DFT results

* ordered WS1.25Se0.75 [P3m1, no. 156]: HSE06+D3(BJ) computed smallest direct gap 1.272 eV
* CsC2O2 [C2/m, no. 12], uniaxial strain ∥ [010]: -1.2%: N12-SX computed smallest direct gap 4.347 eV
* chalcopyrite AgGaS2 [I-42d], +1.5% uniaxial strain along [001]: DFT-PBEsol computed smallest direct gap 0.908 eV [expt.: unstrained AgGaS2 (I-42d): band gap = 2.73 eV (direct)]
* RuIn3 [P42/mnm, no. 136], under +2.4% shear between [001] and [110]: HISS computed smallest direct gap 1.187 eV, energy relative to the unstrained cell 3.042 meV/atom, shear stress 1.848 GPa
* AlSiP [P3m1], -4.5% uniaxial strain along [0001]: GW (G0W0 from r2SCAN) computed smallest direct gap 2.218 eV
* Na2RhO2F [P-3m1]: B3LYP computed smallest direct gap 3.874 eV
* RbNaH2I4 [I222, no. 23]: DFT-PBEsol computed smallest direct gap 3.605 eV
* Pb3Sn2Se5 [Immm, no. 71]: hybrid DFT (HSE06) computed smallest direct gap 0.277 eV
* ScSn3C3N [Pm, no. 6], using the GaSn3C3N cell parameters: LAK computed smallest direct gap 2.405 eV
* GaAl3B2P6 [P3m1], on the lattice of GaAl3B2As6: r2SCAN0 computed smallest direct gap 2.296 eV
* CaPbF6 [Fm-3m, no. 225], pressure: 2 GPa: HISS computed smallest direct gap 7.317 eV
* NaLiTa2S4 [P-3m1, no. 164], biaxially strained by -1% in the (0001) plane: DD-PBE0 computed smallest direct gap 1.982 eV
* PbO [Pnma, no. 62], pressure: 1 GPa: rVV10 computed smallest direct gap 1.570 eV [expt.: PbO (P4/nmm) at ambient pressure: smallest direct gap = 2.84 eV (300 K, optical absorption)]
* scheelite-type ScVO4 [I41/a], -0.75% biaxial strain in the (001) plane: DFT (LDA) computed smallest direct gap 2.361 eV [expt.: unstrained ScVO4 (I41/amd): optical gap = 3.49 eV (77 K, lowest band of the luminescence excitation spectrum)]
* CsNa2RhCl6 [R-3, no. 148], pressure: 6 GPa: hybrid DFT (HSE06) computed smallest direct gap 3.768 eV
* Li2MgHgN2 [R3m, no. 160]: CAM-B3LYP computed smallest direct gap 3.250 eV
* SrS2 [I4/mcm, no. 140]: hybrid DFT (HSE06) computed smallest direct gap 2.970 eV
* BeCd2ZnS4 [R3m, no. 160], uniaxial strain ∥ [11-20]: -1.2%: DFT-PBEsol computed smallest direct gap 1.437 eV
* NaBiSeTe [R3m, no. 160]: vdW-DF-C09 computed smallest direct gap 1.423 eV
* Cd3As2O8 [P-1]: DFT (r2SCAN) computed smallest direct gap 2.440 eV
* Ga2AlN2P [Imm2, no. 44], biaxially strained by +0.8% in the (001) plane: optB88-vdW computed smallest direct gap 0.403 eV
* BaSb2O4 [R-3m]: revM06 computed smallest direct gap 4.938 eV
* Tl2Ga2Se3Te [R3m, no. 160]: r2SCAN+D3(BJ) computed smallest direct gap 0.324 eV
* SrCaW2O8 [I-4, no. 82]: DFT (LDA) computed smallest direct gap 4.189 eV